NaLiMnI3Br [P1]
functional: DFT (r2SCAN)
bulk elastic modulus: 8 GPa

Cr3Al4 [I4/mmm], (100) surface, 4.5 Å film
functional: MVS
remark: doubtful
total magnetic moment per atom: 1.0 μB/atom

orthorhombic CaAu5Ga2 [Immm, #71]
functional: SevenNet-0 (machine-learned potential)
formation energy per atom: -0.4 eV/atom

monoclinic HgTeSe2 [C2/m, #12], 2D sheet, 1L nanosheet
functional: TPSS
conduction band minimum below the vacuum level: 3.8 eV

stannite-type CuZn2InS4, (100) surface plane, film 8.1 angstroms in thickness
functional: DFT-PBEsol
conduction band minimum below the vacuum level: 3.7 eV

rhombohedral Sr4Te3 [R-3m, #166], (11-20) surface plane, film 11.5 angstroms in thickness
functional: mBEEF
work function φ: 2.5 eV

orthorhombic TiMo6 [Fmmm, #69], (100) surface plane, film 4.7 angstroms in thickness
functional: r²SCAN+SOC
theoretical bandgap energy: 0.0 eV

Zr2TiCo2Si3 [Cmc21]
functional: hybrid DFT (HSE06)
formation energy per atom: -0.7 eV/atom

α-SnO [P4/nmm, #129], Y_{Sn}, 1-in-16 replacement
functional: HSE06+D3(BJ)
DOS within ~0.4 eV of EF: 0.094 states/eV per atom

monoclinic SrSiAs2O8 [C2/m, #12], (100) surface plane, film 3.9 angstroms in thickness
functional: DFT (r2SCAN)
avg. NN distance rNN: 1.753 Å
film thickness measured between the outermost atomic centers: 3.081 Å
minimum atomic pair distance r_min: 1.651 Å

tetragonal LaRuIn5 [P4/mmm, #123]
functional: DFT (r2SCAN)
unit-cell parameter a: 4.699 Å
length of lattice vector c: 7.683 Å

rhombohedral Cs4HgP2 [R-3m, #166]
functional: DFT-PBEsol
average volume per atom: 43 Å³ per atom

rhombohedral MgY2GeO6 [R-3, #148]
functional: HISS
theoretical lowest direct band-gap energy E_dir: 7.898 eV

tetragonal BaLa2O2 [I4/mmm, #139], (101) surface plane, film 12.2 angstroms in thickness
functional: DFT (r2SCAN)
work function φ: 2.3 eV

rhombohedral LaY2Ga6 [R-3m, #166]
functional: DFT (r2SCAN)
formation energy per atom: -0.8 eV/atom

orthorhombic MnFeGe [Pmmn, #59], (010) surface plane, film 5.7 angstroms in thickness
functional: PBEsol+DMFT
largest paramagnetic-state d-shell local moment at long times: 3.807 Bohr magnetons
maximum equal-time d-shell moment: 3.906 Bohr magnetons

carlfriesite (CaTe3O8)
functional: hybrid DFT (HSE06)
unit-cell parameter a: 12.67 Å
cell parameter along the b axis: 5.746 Å
length of lattice vector c: 9.981 Å
angle between the a and c axes of the conventional cell: 115.8 deg
observed: a = 12.576 Å (single crystal, single-crystal X-ray diffraction, on the paper's own axes)

LiInSi2O6 pyroxene, (001) surface plane, film 10.1 angstroms in thickness
functional: DFT-PBEsol
conduction band minimum below the vacuum level: 4.4 eV

monoclinic Pb2HgS3 [C2/m, #12]
functional: PET-OMAD-S (machine-learned potential)
average volume per atom: 24 Å³ per atom

hexagonal NbWMo2Te8 [P-6m2, #187], I_{Te} (site 4 of 4), 1-in-32 replacement
functional: hybrid DFT (HSE06)
remark: doubtful: the cells may differ in a second way, such as a distortion that only some of them made, so their differences needn't come from the stated change
DOS within ~0.4 eV of EF: 0.235 states/eV per atom

hexagonal Mg3Pd2Ag3 [P-62m, #189]
functional: DFT-PBEsol
lowest ω_opt(Γ) (< 0 if imaginary): 51.89 cm^-1

tetragonal Cs2SeF4Cl2 [I4/m, #87]
functional: HISS+SOC
remark: doubtful
conduction-band effective mass: 1.78 mₑ

monoclinic Co6Hf2ZrSi6 [C2/m, #12], Zr_{Hf}[0], 30-site supercell
functional: SG4
DOS within ~0.4 eV of EF: 0.569 states/eV per atom

rhombohedral Ga3B2P3Sb2 [R3m, #160]
functional: DFT (r2SCAN)
unit-cell parameter a: 3.793 Å
length of lattice vector c: 47.16 Å

tetragonal AgZn4 [I4/mmm, #139], V_{Zn}[0] (next to 12 Zn), 25-site supercell
functional: HISS
DOS within ~0.4 eV of EF: 0.216 states/eV per atom

orthorhombic In3AlAs3Sb [Pmm2, #25], P_{Sb}, 1-in-4 replacement
functional: AM05
theoretical energy separation between the highest filled and lowest empty states: 0.063 eV

monoclinic PdCuTe4 [P2/m, #10], Se_{Te} (next to 1 Cu and 2 Pd), 1-in-32 replacement
functional: MACE-MPA-0 (machine-learned potential)
substitution energy: 0.0 eV

tetragonal Ca6VS4O4 [I4/mmm, #139]
functional: DFT (r2SCAN)
remark: doubtful: it includes the strain energy of another functional's geometry
energy relative to the composition-weighted average of Ca6VO8 and Ca6VS8 in their Fm-3m forms: 242.2 meV per atom

hexagonal YZnGa [P63mc, #186], Al_{Zn}, 1-in-8 replacement
functional: DFT (r2SCAN)
unit-cell parameter a: 4.393 Å
length of lattice vector c: 7.188 Å
mean dopant-site bond length (CN = 3): 2.592 Å
volume change per atom: 0.339 %

triclinic SiO2 [P1, #1], Sn_{Si} (site 1 of 4), 1-in-16 replacement
functional: MS1
remark: doubtful: it includes the strain energy of another functional's geometry
substitution energy: 4.9 eV

tetragonal MgZr [P4/nmm, #129], (101) surface plane, film 8.7 angstroms in thickness
functional: r²SCAN+SOC
remark: doubtful: it includes the strain energy of another functional's geometry
surface energy per unit area: 1.4 J/m^2

rhombohedral Mg2IrCu3 [R-3m, #166]
functional: rSCAN
DOS within ~0.4 eV of EF: 0.413 states/eV per atom